compound; space group; functional; remark; result; experiment
AuBaGa; P6_3/mmc, No. 194; r2SCAN meta-GGA; -; "largest atom-resolved magnetic moment 0.11 Bohr magnetons; magnetisation μ0M 0.00 T; absolute value of the spin polarization at EF 0.00 %; FM stabilisation energy against the most favourable competing order -20 meV per magnetic atom"; -
PaSc3; P-6m2; r2SCAN meta-GGA; -; "largest atom-resolved magnetic moment 0.46 Bohr magnetons; magnetisation μ0M 0.14 T; absolute value of the spin polarization at EF 7 %; FM stabilisation energy against the most favourable competing order 4 meV per magnetic atom"; -
V4S9Br4; P4/nmm; r2SCAN meta-GGA; -; "largest atom-resolved magnetic moment 1.30 Bohr magnetons; magnetisation μ0M 0.00 T; FM stabilisation energy against the most favourable competing order -53 meV per magnetic atom"; -
CFeLa2; Immm, No. 71; r²SCAN+rVV10; -; "largest atom-resolved magnetic moment 2.11 Bohr magnetons; magnetisation μ0M 0.00 T; absolute value of the spin polarization at EF 0.00 %; FM stabilisation energy against the most favourable competing order -218 meV per magnetic atom"; -
AuCs2Pd2; R-3m, No. 166; r²SCAN+rVV10; the magnetic order is undecided; "largest atom-resolved magnetic moment 0.01 Bohr magnetons; magnetisation μ0M 0.02 T; absolute value of the spin polarization at EF 16 %"; -
AsMnNi; Pnma, No. 62; r2SCAN meta-GGA; -; "largest atom-resolved magnetic moment 3.92 Bohr magnetons; magnetisation μ0M 1.12 T; absolute value of the spin polarization at EF 78 %; FM stabilisation energy against the most favourable competing order 18 meV per magnetic atom"; -
Al3Sc12Zr; P-6m2, No. 187; r2SCAN meta-GGA; the magnetic order is undecided; "largest atom-resolved magnetic moment 0.25 Bohr magnetons; magnetisation μ0M 0.00 T; absolute value of the spin polarization at EF 0.00 %; FM stabilisation energy against the most favourable competing order -1 meV per magnetic atom"; -
Mg24Ni7O32Zn; Pm-3m, No. 221; r²SCAN+U; -; "largest atom-resolved magnetic moment 1.65 Bohr magnetons; magnetisation μ0M 0.04 T; FM stabilisation energy against the most favourable competing order -121 meV per magnetic atom"; -
Gd7GaMo12O48; Cm; r2SCAN meta-GGA; the magnetic order is undecided; "largest atom-resolved magnetic moment 6.86 Bohr magnetons; magnetisation μ0M 0.07 T; FM stabilisation energy against the most favourable competing order 0.0 meV per magnetic atom"; -
Co2Ge4Y3; C2/m, No. 12; r2SCAN meta-GGA; -; "largest atom-resolved magnetic moment 1.21 Bohr magnetons; magnetisation μ0M 0.00 T; absolute value of the spin polarization at EF 0.00 %; FM stabilisation energy against the most favourable competing order -20 meV per magnetic atom"; -
Rb2V3O8; P4bm; r2SCAN meta-GGA; the magnetic order is undecided; "largest atom-resolved magnetic moment 0.61 Bohr magnetons; magnetisation μ0M 0.05 T; FM stabilisation energy against the most favourable competing order 0.0 meV per magnetic atom"; -
Au3Mn2Pd7; Fmmm, No. 69; r2SCAN meta-GGA; -; "largest atom-resolved magnetic moment 4.27 Bohr magnetons; magnetisation μ0M 0.00 T; absolute value of the spin polarization at EF 0.00 %; FM stabilisation energy against the most favourable competing order -18 meV per magnetic atom"; -
TiFeCoSi; F-43m; r2SCAN meta-GGA; -; "largest atom-resolved magnetic moment 1.18 Bohr magnetons; magnetisation μ0M 0.00 T; absolute value of the spin polarization at EF 0.00 %; FM stabilisation energy against the most favourable competing order -32 meV per magnetic atom"; saturation moment per atom 0.3108 μB (magnetometry)
Bi8Br4S16Sb3W; P-1, No. 2; r²SCAN+rVV10; -; "largest atom-resolved magnetic moment 1.54 Bohr magnetons; magnetisation μ0M 0.00 T; FM stabilisation energy against the most favourable competing order -13 meV per magnetic atom"; -
AlEu2Li; P4/mmm, No. 123; r²SCAN+rVV10; -; "largest atom-resolved magnetic moment 6.95 Bohr magnetons; magnetisation μ0M 0.00 T; absolute value of the spin polarization at EF 0.00 %; FM stabilisation energy against the most favourable competing order -61 meV per magnetic atom"; -
Nb4O32P8Rb3Sr; C2/m, No. 12; HSE06 hybrid DFT; the magnetic order is undecided; "largest atom-resolved magnetic moment 0.13 Bohr magnetons; magnetisation μ0M 0.02 T"; -